According to PBE+D3(BJ), Hg3SeTe2 [I-4m2, tetragonal] has a computed ε(lowest unoccupied) − ε(highest occupied) of 0.000 eV.
According to GGA-PBEsol, a neutral In vacancy (next to 1 As and 3 Sb) in In4GaAs2Sb3 [Cm] (30-atom cell) (remark: doubtful: the moment doesn't fit the electron count, so bands are partly filled on this k-mesh) has a total magnetic moment per cell of 0.552 Bohr magnetons and a highest spin magnetic moment among all atomic sites of 0.059 Bohr magnetons.
At the GGA-PBEsol level, the (10-11) surface of ilmenite-type ZnSnO3 [R-3] (8.8 Å film) (remark: doubtful: it includes the strain energy of another functional's geometry) shows a γ_surf of 1.68 J m⁻².
According to GGA-PBE, dilithium cuprate [Immm, orthorhombic] has an enthalpy of formation of -1.39 eV atom⁻¹. Measurements on Li2CuO2 (Immm) find a formation enthalpy of -778.2 kJ/mol, or -1.613 eV/atom (powder, 298 K, oxide melt drop solution calorimetry).
At the GGA-PBEsol level, KAuS [Cmcm] shows a volume of 26.9 Å3/atom. Experiment gives KAuS (Cmcm) a volume of 26.89 Å³/atom (diffraction).
According to GGA-PBE, vanadium metal (110) [Im-3m, cubic] (16.7 Å thick film) (remark: doubtful: it includes the strain energy of another functional's geometry) has a γ_surf of 2.45 J m⁻². In experiments on V (bcc, Im-3m), the mean surface energy is 2.5 J/m².
At the PET-MAD-S 1.6 (machine-learned potential) level, the neutral Si vacancy (site 3 of 6) in GeSi3 [R3m, rhombohedral] (supercell size: 32 atoms, chemical potential limit: Si-rich) (remark: doubtful: the cell, or its vacuum, may be too small for this result) shows a formation energy of 3.29 eV.
According to MACE-MPA-0 (machine-learned potential), pyrite-type rhodium ditelluride (001) (9.6 Å thick film) has a γ_surf of 0.47 J m⁻².
According to PET-OMat-S (machine-learned potential), Al replacing Zn (site 2 of 4) in Mg2Zn4S3Se3 [P3m1, trigonal] (on 1 of 12 sublattice sites) has an energy of substitution of 0.32 eV.
At the GGA-PBE level, 2H-aluminium phosphide (10-10) (13.5 Å thick film) shows an IP of 5.67 eV.
According to GGA-PBEsol, NaTl-type LiZn (111) [Fd-3m, cubic] (14.0 Å thick film) has a mean NN distance of 2.596 Å, a slab thickness between the outermost nuclei of 13.36 Å and a minimum interatomic distance of 2.533 Å.
According to vdW-DF-cx, Pt4Bi3Sb5 [R3, rhombohedral] (remark: doubtful: it includes the strain energy of another functional's geometry) has an energy relative to the composition-weighted average of PtBi2 and PtSb2 in their Pa-3 forms of 9.261 meV/atom.
According to MACE-MPA-0 (machine-learned potential), the (10-10) surface of Sn3SeTe2 [P-3m1] (7.6 Å film) has a γ_surf of 0.24 J m⁻².
According to GGA-PBE, Al replacing B in LiB2C4 [Cmmm, orthorhombic] (on 1 of 8 sublattice sites) has a unit cell dimension a of 4.516 Å, a unit cell dimension b of 7.954 Å, a unit-cell parameter c of 3.874 Å, a mean dopant–neighbour distance over the 3 closest atoms of 2.077 Å and a volume change per atom of 1.865 %.
At the LDA level, 15R-carborundum shows a computed maximum gap around the Fermi energy of 1.898 eV and a computed ε(lowest unoccupied) − ε(highest occupied) of 1.898 eV. Measurements on it find a band gap of 3.0 eV (15R, indirect).
According to PET-OMat-S (machine-learned potential), Zr2BC [R-3m, rhombohedral] has a K_0 of 181 GPa.
At the GGA-PBE level, D019 MoCo3 (0001) (4.1 Å thick film) shows a magnetization M of 0.55 μB/atom.
According to GGA-PBEsol, D022 titanium trialuminide [I4/mmm, tetragonal] has a unit cell dimension a of 3.812 Å, a unit-cell parameter c of 8.552 Å, a density ρ of 3.442 g/cc, a mean NN distance of 2.696 Å and a minimum interatomic distance of 2.696 Å. Measurements on it find a = 3.85 Å (tI8) and a density of 3.4 g/cm³.
At the r²SCAN level, tungsten mononitride [P6_3/mmc, hexagonal] shows an electronic density of states near the Fermi level (within about 0.4 eV) of 0.332 states/eV per atom.
At the PW91 level, In3P2As [Imm2] shows a computed E_g^dir of 0.212 eV.
According to GGA-PBEsol, TiPtSi2 (100) [Pmn2_1, orthorhombic] (6.0 Å thick film) has an electronic density of states near the Fermi level (within about 0.2 eV) of 0.623 states/eV per atom.
According to rigid-ion Morse (force field), MgZnAl4O8 [F-43m, cubic] has a K_0 of 219 GPa.
At the GGA-PBEsol level, WMo2 [Fmmm, orthorhombic] shows a unit cell dimension a of 3.135 Å, a unit cell dimension b of 4.443 Å, a unit-cell parameter c of 13.29 Å, a density ρ of 13.49 g/cc, a mean NN distance of 2.709 Å and a minimum interatomic distance of 2.704 Å.
At the LDA level, a 2D sheet of 1T-chromium ditelluride [P-3m1, trigonal] (number of layers: 4) shows an electronic density of states near the Fermi level (within about 0.2 eV) of 0.567 states/eV per atom, a spin polarization around the Fermi energy of 51.64 % and a highest spin magnetic moment among all atomic sites of 2.872 Bohr magnetons.